Calculated properties

CdZrO3 (Pnma), at 20 GPa / PBEsol / atomic volume 11 Å³/atom
V2Au3Zn (P4/mmm) / r²SCAN (remark: not the ground state; doubtful) / atomic volume 15 Å³/atom
SrCoGaO6 (P-31m, trigonal) / PET-OMat-S (machine-learned potential) / atomic volume 13 Å³/atom
Zn3Hg5Se4Te4 (P3m1, trigonal), ordered, space group Cm, 50% unlike pairs / PET-MAD-S 1.6 (machine-learned potential) / atomic volume 30 Å³/atom
C14H4Br10 (P-1, triclinic), 2 GPa / rVV10 / atomic volume 16 Å³/atom [expt.: C14H4Br10 (P-1) at ambient pressure: volume 17.65 Å³/atom (273 K, diffraction)]
Sr2Pd4As3Pb (P-4m2), -1.5% biaxial strain in the (110) plane / PBEsol / atomic volume 20 Å³/atom
Au4In3Sn2Sb (P3m1, trigonal) / SevenNet-l3i5 (machine-learned potential) / atomic volume 25 Å³/atom
C26H16Te2 (P2/c, monoclinic) / rVV10 / atomic volume 11 Å³/atom
SrReF6 (R-3m, rhombohedral) / r²SCAN / atomic volume 14 Å³/atom
Na3TeF (Pm-3m, cubic), (001) plane strained biaxially by +0.5% / LDA / atomic volume 19 Å³/atom
TiSn3SSe7 (P3m1, trigonal), 1 GPa / r2SCAN+D3(BJ) / atomic volume 24 Å³/atom
KAlS2 (C2, monoclinic) / PBEsol / atomic volume 30 Å³/atom